First-principles data

Sr2MgGa3Sn4 (space group P-4m2) by DFT-r2SCAN -> formation energy per atom -0.35 eV per atom
terbium indium sulfide Tb3InS6 (space group No. 58) by DFT-r2SCAN -> Bader volume averaged over Tb sites 15.9 Å3, Bader volume averaged over In sites 14.7 Å3, Bader volume averaged over S sites 25.4 Å3
intermetallic Sr4Pd3Au (space group No. 25) by DFT-r2SCAN -> plasma energy ħω_p 3.38 eV, r.m.s. Fermi speed 5.89 ×10⁵ m/s, resistivity–mean free path product (ρλ) 26.7 ×10⁻¹⁶ Ω m², lowest plasma frequency ωp 3.15 eV, max. plasma freq. 3.79 eV, ρλ product along the best axis 23.1 ×10⁻¹⁶ Ω m²
terbium iridium germanide Tb3Ir2Ge3 (space group No. 63) by DFT-r2SCAN -> B0 116 GPa
Rb4SnO3 (space group Cc) by r²SCAN+rVV10 -> effective electron mass at 17° to the ab-plane normal 1.0 m_0, conduction-band effective mass at 17° from the a axis 1.8 m_0
intermetallic Y3Ag4Al4 (space group No. 71) by DFT-r2SCAN -> C_abs/V of a small sphere in water (400–700 nm) 24 μm²/μm³, C_abs/V of a small sphere in water (700–1350 nm) 6.1 μm²/μm³
hexagonal Rb3Bi (space group No. 194) by r²SCAN+rVV10 shifted to the HSE06 gap -> long-wavelength refractive index 2.86, high-frequency dielectric constant ε∞ 8.16, n at 589 nm 2.22, long-wavelength refractive-index anisotropy 0.295, birefringence at a wavelength of 589 nm 0.209, direct optical absorption onset E_onset at 1 μm⁻¹ 0.52 eV
Heusler LuCu2In by DFT-r2SCAN -> V/N 17.1 Å³ per atom; vs observed: volume = 17.24 Å³/atom (diffraction)